HISS predicts that B11 TiAu (P4/nmm) has a volume of 16.6 Å³ per atom. When TiAu (Pm-3m) is measured, the volume is 17.23 Å³/atom (diffraction). HSE06+D3(BJ) predicts that ordered ZrTe₀.₂₅Se₁.₇₅ (P3m1, no. 156) (remark: doubtful: it includes the strain energy of another functional's geometry) has an energy of mixing from ZrTe2 and ZrSe2 in the P-3m1 structure of 7.221 meV/atom. r²SCAN gives Ba2V3O9 (P21) (+0.5% biaxial strain in the (001) plane) a lowest optical phonon at the zone centre (negative if imaginary) of 46.99 cm⁻¹. LDA gives Ga2AlN3 (P3m1) a calculated band gap of 2.38 eV. In experiments on Ga2AlN3 (alloy, P63mc), the band gap is 4.09 eV (film, photoluminescence peak).